Simulation summary

compound	symmetry	case	theory	remark	calculated band-gap energy [eV]	measured
monoclinic Mo2W2Se7Te	Cm, monoclinic	+1.5% (100) biaxial strain	r2SCAN+rVV10	-	0.78	-
cubic SnK2Br6	Fm-3m, cubic	under an applied pressure of 2 GPa	DFT-r2SCAN	-	1.40	-
orthorhombic Cd3MgS2Se2	Amm2, orthorhombic	-	PBE+D3(BJ)	-	1.19	-
NbWSTe3	-	two-dimensional crystal	DFT-r2SCAN	-	0.00	-
cubic LiH	Fm-3m, cubic	uniaxial ε_[111] = +2%, ε_⊥ = 0	HSE06@PBE	-	3.99	-
tetragonal Ti2LaKO6	P4/mmm, tetragonal	-	DFT-PBE	-	1.89	-
orthorhombic PdAg2O2	Immm, orthorhombic	under an applied pressure of 8 GPa	DFT-PBE	doubtful: the gap is so narrow that the bands may be crossed or inverted	0.02	-
orthorhombic ZrGe2SiO8	Cmmm, orthorhombic	-1.6% (001) biaxial strain	revPBE	-	1.59	-
HfZrSi2O8	I-4m2	-2.4% uniaxial strain along [100]	DFT-PBEsol	-	4.86	-
alarsite (AlAsO4)	-	fixed AlPO4 cell	DFT-HSE06	-	5.75	-
CdHfO3	Pnma	-	DFT-PBE	-	2.31	-
monoclinic Au6CsRbS4	Cm, monoclinic	-	rSCAN	-	1.66	-
tetragonal Al3NiCoRu	P4mm, tetragonal	-	DFT (LDA)	-	0.00	-
trigonal NbHf2CN2	P-3m1, trigonal	-	TPSS	-	0.00	-
monoclinic Sc3La4LuSi4	C2/m, monoclinic	-	WC	-	0.00	-
trigonal AlAgS2	P3m1, trigonal	uniaxially strained by +1% along [1-100]	GW (G0W0 from PBE)	-	2.80	unstrained AlAgS2 (I-42d): band gap 3.13 eV (single crystal, room-temperature gap)
monoclinic AlGa6InN8	Pm, monoclinic	+1% (010) biaxial strain	DFT (LDA)	-	1.33	-
rock-salt RbBr	Fm-3m	+3% biaxial strain in the (110) plane, other dimensions held	GW (G0W0 from PBE)	-	6.49	unstrained RbBr (Fm-3m): optical gap 6.6 eV (lowest absorption peak)
rhombohedral TiMg2GeO6	R3, rhombohedral	under an applied pressure of 5 GPa	DFT-PBEsol	-	3.34	-
orthorhombic Hf5W3Si6Ge2	Pmm2, orthorhombic	fixed W3Ti5Si6Ge2 cell	DFT-PBEsol	-	0.00	-
ilmenite-type LiAsO3	R-3	-0.8% biaxial strain in the (0001) plane	HSE06@PBE	-	5.69	-
rhombohedral InSbSe2Te	R3m, rhombohedral	-	PBE+D3(BJ)	-	0.28	-
hexagonal ordered In0.5Ga0.5S	P-6m2, hexagonal	ε_biax = +2.25% in the (0001) plane, all other strains zero	HSE06@PBE	-	1.42	-
cubic Ag2O	Pn-3m, cubic	-	PBE0	-	1.74	band gap 1.4 eV
monoclinic In6Te2Se3S	Cm, monoclinic	-	PBE+D3	-	0.33	-
monoclinic SnMnN2	C2/m, monoclinic	+1.6% (010) biaxial strain	DFT-PBE	-	0.00	-
SnSi3	P-4m2	-	DFT-PBE	-	0.23	-
cubic MnFCl	F-43m, cubic	-	DFT-HSE06	not the ground state	5.23	-
Sn8S2Se3Te3	Pmm2	-2% biaxial strain in the (010) plane	DFT-PBE	-	0.00	-
trigonal NbSiC2	P3m1, trigonal	-	PBE+SOC	-	0.00	-
trigonal HfHgCO	P3m1, trigonal	-	mBJ	-	1.30	-
orthorhombic Mg4Cd3O7	Imm2, orthorhombic	uniaxially strained by +0.5% along [010]	DFT-PBEsol	-	1.17	-